Computed values

PBE+D3 run on Ca2AsCl [P3m1] finished: atomic volume = 30 A^3/atom
SevenNet-l3i5 (machine-learned potential) run on hcp cobalt, -4.5% (0001) biaxial strain finished: atomic volume = 10 A^3/atom [experiment: unstrained Co (P63/mmc): volume = 11.08 Å³/atom (diffraction)]
GFN1-xTB (tight binding) run on ordered Sn0.125Si0.375Ge0.5 [P-4m2, no. 115] finished: atomic volume = 24 A^3/atom
rev-vdW-DF2 run on SnBr2 [P-3m1] finished: atomic volume = 34 A^3/atom